Task: estimate the PBEsol result for sinoite (disilicon dinitride oxide) ((100) plane strained biaxially by -0.8%).
Answer: volume 11.8 A^3/atom
When unstrained Si2N2O (Cmc21) is measured, the volume is 11.76 Å³/atom (diffraction).

Q: What does revTPSS give for L10 VIr [P4/mmm] (+1% biaxial strain in the (100) plane)?
A: The volume is 13.7 A^3/atom.
In the lab, unstrained VIr (P4/mmm) shows a volume of 13.79 Å³/atom (diffraction).

Q: What does WC give for aluminium antimonide (AlSb) ((110) plane strained biaxially by +1.6%)?
A: The volume is 30.2 A^3/atom.
Experimentally, unstrained AlSb (F-43m) has a volume of 28.86 Å³/atom (diffraction).

Task: estimate the r²SCAN+D3(BJ) result for TiPtSe4 [P-3m1].
Answer: volume 21.8 A^3/atom

Task: estimate the MACE-MPA-0 (machine-learned potential) result for AlInO2 [I4mm] (-1% uniaxial strain along [110]).
Answer: volume 15.4 A^3/atom

Q: What does r²SCAN+SOC give for kesterite-type copper zinc tin sulphide (uniaxial [001] strain of +1%)?
A: The volume is 19.9 A^3/atom.
In the lab, unstrained Cu2ZnSnS4 (I-4) shows a volume of 20.02 Å³/atom (293 K, diffraction).

Q: What does PET-OMat-S (machine-learned potential) give for La2AgAuIn2Ga4 [C2] ((001) plane strained biaxially by -0.8%)?
A: The volume is 22.6 A^3/atom.

Q: What does MACE-MPA-0 (machine-learned potential) give for MgLi2SnS4 [I-42m]?
A: The volume is 22.5 A^3/atom.

Task: estimate the PET-MAD-S 1.6 (machine-learned potential) result for B3PAsSb [Imm2].
Answer: volume 14.3 A^3/atom

Q: What does LDA give for A15 Ta3Au [Pm-3n] (+1% biaxial strain in the (001) plane)?
A: The volume is 17.2 A^3/atom.
In experiments on unstrained Ta3Au (Pm-3n), the volume is 17.78 Å³/atom (diffraction).

Q: What does PBEsol give for Y4Fe4B3C [I4mm] (remark: doubtful: it relaxed to a cell whose proportions differ from the given one's by over 8%)?
A: The volume is 15.3 A^3/atom.

Q: What does PBEsol give for galena (lead monosulfide) [Fm-3m]?
A: The volume is 25.7 A^3/atom.
When it is measured, the volume is 25.91 Å³/atom (150 K, diffraction).

Task: estimate the r2SCAN result for ScInCdSe3 [Cmcm] (remark: doubtful: this method may have relaxed the cell to another structure than the given one).
Answer: volume 26.5 A^3/atom

Task: estimate the r2SCAN result for In5GaAs3Bi3 [P3m1].
Answer: volume 32.3 A^3/atom

Task: estimate the r2SCAN result for K3RbGe2As4 [Cm].
Answer: volume 31.7 A^3/atom

Q: What does r2SCAN give for Mg2La2CuAgP4 [Cm]?
A: The volume is 21.4 A^3/atom.

Task: estimate the r2SCAN result for La2Co4SiGe3 [Amm2].
Answer: volume 16.8 A^3/atom

Q: What does r²SCAN-L give for AlB2-type yttrium diboride?
A: The volume is 12.0 A^3/atom.
Experimentally, it has a volume of 11.98 Å³/atom (diffraction).

Q: What does PET-OMAD-S+D3(BJ) (machine-learned potential) give for InSbSSe2 [P3m1]?
A: The volume is 23.5 A^3/atom.

Q: What does r2SCAN give for CaCd2ZnTe4 [R3m]?
A: The volume is 35.5 A^3/atom.

Task: estimate the PBEsol result for YbPdAg4 [F-43m].
Answer: volume 18.4 A^3/atom

Q: What does r2SCAN give for BaSrMo2O8 [I-4m2]?
A: The volume is 18.0 A^3/atom.

Q: What does r²SCAN+rVV10 give for Ca3Tl3SeS2Cl3 [Cm] (uniaxial [100] strain of -2%)?
A: The volume is 27.8 A^3/atom.

Q: What does r2SCAN give for HfNbCr4 [F-43m] (+3% biaxial strain in the (110) plane)?
A: The volume is 14.6 A^3/atom.